Calculated properties

At the evGW@r2SCAN level, Mg₃HgZn₂S₆ (space group P1) (P1-ordered, unlike-pair fraction 47%) shows a calculated band gap of 3.82 eV.
According to PBEsol, U3O8 (space group Cmcm) has a density of 8.473 g/cm³, a mean distance to the nearest neighbour of 2.056 Å, a lattice constant a of 6.983 Å, a lattice constant b of 11.45 Å, a lattice constant c of 8.257 Å and a shortest distance from U to another atom of 1.982 Å. Experimentally, it has a density of 8.38 g/cm³ (β, orthorhombic) and a = 7.069, b = 11.445, c = 8.303 Å (diffraction, on the paper's own axes).
According to PBEsol, ZrRuCoAl (space group F4̄3m) (constrained to the ZrRuCoGa lattice) has a calculated band gap of 0.00 eV.
According to SevenNet-l3i5 (machine-learned potential), MgAs₂ (space group Cmce) has a bulk modulus of 51 GPa.
At the r2SCAN level, La₄PSe₃ (space group I4/mmm) (biaxial ε∥ = +0.75%, (001) plane) shows a lattice constant a of 6.139 Å, a lattice constant c of 12.17 Å, a density of 5.961 g/cm³, a mean distance to the nearest neighbour of 3.004 Å, a shortest distance from Se to its first shell of neighbours of 3.043 Å and a longest distance from Se to its first shell of neighbours of 3.156 Å.
At the PBEsol+DMFT level, H₄CoNBr₃ (space group P6₃) shows a calculated band gap of 3.65 eV.
According to PBEsol, TiW2Al6 (space group C222) has a density of states within about 0.2 eV of the Fermi level of 0.788 states/eV per atom.
At the r2SCAN level, SnTe2 (space group Pa-3) (-1.5% biaxial strain in the (111) plane) shows a volume of 36.4 Å³ per atom.
According to BEEF-vdW, Y₂ScNi₉ (space group R3̄m) (external pressure of 1.5 GPa) has a net magnetic moment of 0.04 μB per atom.
At the PET-OMAD-S (machine-learned potential) level, Ba₄Zn₃Al (space group Pmm2) shows a bulk modulus of 22 GPa.
According to HSE06, InPbTe₂ (space group P4/mmm) (constrained to the InGeTe₂ lattice) has a density of states within about 0.2 eV of the Fermi level of 0.308 states/eV per atom and a mean Fermi velocity of 7.540 10⁵ m/s.
At the PBEsol level, Ru₂RhNi₂Co₅ (space group R3̄m) shows a density of states within about 0.2 eV of the Fermi level of 1.617 states/eV per atom, a spin polarisation near the Fermi level of -28.95 % and a largest spin moment on one atom of 1.787 μB.
According to r2SCAN, Sr₂PtCu (space group P6₃/mmc) (biaxial ε∥ = +3%, (0001) plane) has a density of states within about 0.2 eV of the Fermi level of 0.660 states/eV per atom, an energy relative to the unstrained cell of 17.55 meV/atom and a mean in-plane stress, positive in tension of 2.760 GPa.
At the PET-MAD-S 1.6 (machine-learned potential) level, ordered Hg₀.₂₅Mg₀.₇₅S₀.₇₅Te₀.₂₅ (space group R3m) shows an elastic constant C44 of 16.77 GPa, a Poisson's ratio (Hill average) of 0.340, a longitudinal speed of sound in a polycrystal of 4.346 km/s, a transverse speed of sound in a polycrystal of 2.141 km/s and an elastic Debye temperature of 242.4 K.
According to EAM (force field), MgZrNi₄ (space group F4̄3m) has a shear modulus (Hill average) of 57.67 GPa, a Young's modulus (Hill average) of 152.6 GPa, an elastic constant C11 of 201.8 GPa, an elastic constant C12 of 115.2 GPa, an elastic constant C44 of 69.82 GPa and a Poisson's ratio (Hill average) of 0.323.
According to PBEsol, WNi₂ (space group I4/mmm) has a volume of 12.1 Å³ per atom.
At the r2SCAN level, CsNaPdSi₂ (space group P6̄m2) (remark: doubtful) shows a mean electronic relative permittivity of 7.318 and a long-wavelength refractive index (mean over directions) of 2.705.
At the PBEsol+DMFT level, MnCoZn₂ (space group I4/mmm) (external pressure of 3 GPa) shows a largest lasting moment of a d shell in the paramagnet of 3.211 μB and a largest instantaneous moment of a d shell of 3.394 μB.
At the SOGGA level, Mg2Si (space group Pnma) shows a density of states within about 0.4 eV of the Fermi level of 0.236 states/eV per atom.
According to PBEsol, Fe₆CoPt₂Ni (space group P4mm) has a density of states within about 0.2 eV of the Fermi level of 0.844 states/eV per atom, a spin polarisation near the Fermi level of -46.33 % and a largest spin moment on one atom of 2.900 μB.
At the PBEsol level, Ca₂PbBiO₆ (space group R3) (biaxial ε∥ = -1%, (101̄0) plane) shows a density of states within about 0.2 eV of the Fermi level of 0.218 states/eV per atom, an energy relative to the unstrained cell of 1.741 meV/atom and a mean in-plane stress, positive in tension of -1.688 GPa.
According to PBEsol, V₆AgSe₈ (space group R3̄) has a density of states within about 0.4 eV of the Fermi level of 0.806 states/eV per atom, a shear modulus (Hill average) of 26.48 GPa, a Young's modulus (Hill average) of 71.30 GPa, an elastic constant C11 of 99.62 GPa, an elastic constant C12 of 50.54 GPa and an elastic constant C13 of 56.34 GPa.
According to SevenNet-l3i5+D3(BJ) (machine-learned potential), CdHgZn2S4 (space group Pm) has a volume of 22.3 Å³ per atom.
According to HSE12s, IrNi₄ (space group I4/mmm) has a calculated band gap of 0.00 eV.